DFT results

Task: estimate the DFT (PBEsol) result for RbSbO2 [C2/c].
Answer: calculated smallest direct gap 2.153 eV

Q: What does PET-MAD-S 1.6+D3(BJ) (machine-learned potential) give for Al₄TeSeS₂ [R3m]?
A: The lowest optical phonon at the zone centre (negative if imaginary) is 22.41 cm⁻¹.

Task: estimate the MACE-MPA-0 (machine-learned potential) result for Co₂NiAl₃ [P4/mmm] (remark: without LO-TO splitting).
Answer: highest zone-center phonon 350 cm-1

Task: estimate the HSE06 hybrid DFT result for Sn₄SSeTe₂ [Pmm2] (with the lattice vectors of Pb₄SSeTe₂).
Answer: calculated band gap 0.23 eV

Task: estimate the HSE06 hybrid DFT result for Pb₄S₂SeTe [I4̄m2] (at 1.5 gigapascals).
Answer: calculated smallest direct gap 0.455 eV

Task: estimate the HSE06 hybrid DFT result for SrAl₂SnO₆ [R3̄].
Answer: calculated band gap 5.58 eV

Task: estimate the N12 result for tetra-auricupride (AuCu).
Answer: volume 14.5 Å³/atom
Experimentally, it has a volume of 14.39 Å³/atom (diffraction).

Q: What does DFT (PBEsol) give for Ba₂RhVO₆ [Fm3̄m] (remark: doubtful: the gap is so narrow that the bands may be inverted)?
A: The hole mass (harmonic mean over directions) is 2.095 m_e.